{"compound": "α-In2CdSe4", "system": "+1% isotropic strain within the (001) plane", "method": "r²SCAN", "lattice constant a [Å]": 5.894, "lattice constant c [Å]": 5.961, "density [g/cm³]": 5.275, "mean distance to the nearest neighbour [Å]": 2.625, "shortest distance from Cd to its first shell of neighbours [Å]": 2.663, "longest distance from Cd to its first shell of neighbours [Å]": 2.663, "measured": "unstrained In2CdSe4 (P-42m): a = 5.814, c = 5.815 Å (300 K, powder X-ray diffraction), density 5.54 g/cm³ (direct experimental density, not x-ray)"}
{"compound": "SiGe2N4", "space_group": "P21/m", "system": "at 8 gigapascals", "method": "PBEsol", "lattice constant a [Å]": 7.770, "lattice constant b [Å]": 2.989, "lattice constant c [Å]": 7.805, "density [g/cm³]": 4.823, "mean distance to the nearest neighbour [Å]": 1.758, "shortest distance from N to its first shell of neighbours [Å]": 1.713}
{"compound": "In3Ga2Al3P8", "space_group": "Cm", "method": "r²SCAN", "lattice constant a [Å]": 26.06, "lattice constant b [Å]": 3.974, "lattice constant c [Å]": 6.899, "density [g/cm³]": 3.792, "mean distance to the nearest neighbour [Å]": 2.393, "β of the conventional cell [°]": 95.03}
{"compound": "Zn4RbAs3", "space_group": "P4/mmm", "method": "PBEsol", "lattice constant a [Å]": 4.129, "lattice constant c [Å]": 10.21, "density [g/cm³]": 5.452, "mean distance to the nearest neighbour [Å]": 2.643, "shortest distance from Zn to its first shell of neighbours [Å]": 2.487, "longest distance from Zn to its first shell of neighbours [Å]": 3.225, "measured": "a = 4.171, c = 10.355 Å (200 K, diffraction)"}
{"compound": "VBiO4", "space_group": "P-4m2", "method": "PBE", "lattice constant a [Å]": 3.470, "lattice constant c [Å]": 6.164, "density [g/cm³]": 7.247, "mean distance to the nearest neighbour [Å]": 2.043, "measured": "VBiO4 (pucherite, Pbcn): density 6.57 g/cm³ (calculated from X-ray cell)"}
{"compound": "rock-salt LaS", "space_group": "Fm-3m", "system": "at 3 gigapascals", "method": "PBEsol", "lattice constant a [Å]": 5.744, "density [g/cm³]": 5.993, "mean distance to the nearest neighbour [Å]": 2.872, "shortest distance from La to its first shell of neighbours [Å]": 2.872, "longest distance from La to its first shell of neighbours [Å]": 2.872, "change in volume [%]": -3.073, "measured": "LaS (Fm-3m) at ambient pressure: density 5.75 g/cm³ (293 K); LaS (rocksalt, Fm-3m) at ambient pressure: a = 5.857 Å (powder XRD)"}
{"compound": "PtKRbI6", "space_group": "F-43m", "method": "PBEsol", "lattice constant a [Å]": 11.10, "density [g/cm³]": 5.247, "mean distance to the nearest neighbour [Å]": 2.948}
{"compound": "AlB3N3As", "space_group": "Pmm2", "method": "PBE+D3(BJ)", "lattice constant a [Å]": 2.728, "lattice constant b [Å]": 6.276, "lattice constant c [Å]": 6.188, "density [g/cm³]": 2.764, "mean distance to the nearest neighbour [Å]": 1.490}
{"compound": "PdPtCo2O4", "space_group": "C2/m", "system": "-1% biaxial strain in the (010) plane", "method": "LDA", "lattice constant a [Å]": 11.69, "lattice constant b [Å]": 2.809, "lattice constant c [Å]": 4.766, "density [g/cm³]": 10.35, "mean distance to the nearest neighbour [Å]": 1.878, "shortest distance from Co to its first shell of neighbours [Å]": 1.850}
{"compound": "Ir2CrTiB2", "space_group": "P-62m", "method": "PBE", "lattice constant a [Å]": 8.583, "lattice constant c [Å]": 3.187, "measured": "a = 8.55 Å (X-ray diffraction)"}
{"compound": "LaHg2", "space_group": "P6/mmm", "system": "-1% biaxial strain in the (0001) plane", "method": "r²SCAN", "lattice constant a [Å]": 4.966, "lattice constant c [Å]": 3.726, "density [g/cm³]": 11.27, "mean distance to the nearest neighbour [Å]": 3.051, "shortest distance from La to its first shell of neighbours [Å]": 3.419, "longest distance from La to its first shell of neighbours [Å]": 3.726, "measured": "unstrained LaHg2 (AlB2 type, P6/mmm): a = 4.948, c = 3.633 Å (structure type tentative, X-ray diffraction)"}
{"compound": "rhombohedral Bi", "space_group": "R-3m", "system": "+1.5% uniaxial strain along [1-100]", "method": "PBEsol", "lattice constant a [Å]": 4.569, "lattice constant c [Å]": 11.56, "density [g/cm³]": 10.06, "mean distance to the nearest neighbour [Å]": 3.075, "shortest distance from Bi to its first shell of neighbours [Å]": 3.075, "longest distance from Bi to its first shell of neighbours [Å]": 3.458, "measured": "unstrained Bi (R-3m): a = 4.533, c = 11.796 Å (4.2 K, X-ray diffraction); unstrained Bi (trigonal, R-3m): density 9.79 g/cm³ (single crystal, 295 K)"}
{"compound": "CuCo2O3", "space_group": "P3m1", "system": "at 16 GPa", "method": "PBEsol", "lattice constant a [Å]": 3.072, "lattice constant c [Å]": 7.286, "density [g/cm³]": 6.395, "mean distance to the nearest neighbour [Å]": 1.844, "mean distance from the Cu site to its 4 nearest neighbours [Å]": 1.887}
{"compound": "CrHg6", "space_group": "Fm-3m", "method": "PBEsol", "lattice constant a [Å]": 8.588, "density [g/cm³]": 13.17, "mean distance to the nearest neighbour [Å]": 3.036}
{"compound": "TiZrHf2O8", "space_group": "Pmm2", "method": "PBE", "lattice constant a [Å]": 3.965, "lattice constant b [Å]": 3.966, "lattice constant c [Å]": 10.41, "density [g/cm³]": 6.327, "mean distance to the nearest neighbour [Å]": 2.028, "shortest distance from Hf to its first shell of neighbours [Å]": 2.047}
{"compound": "B2 YRh", "space_group": "Pm-3m", "system": "at 4 GPa", "method": "PBE", "lattice constant a [Å]": 3.395, "density [g/cm³]": 8.139, "mean distance to the nearest neighbour [Å]": 2.940, "shortest distance from Y to its first shell of neighbours [Å]": 2.940, "longest distance from Y to its first shell of neighbours [Å]": 2.940, "change in volume [%]": -3.366, "measured": "YRh (Pm-3m) at ambient pressure: a = 3.407 Å (experimental lattice constant quoted from Seipler et al.)"}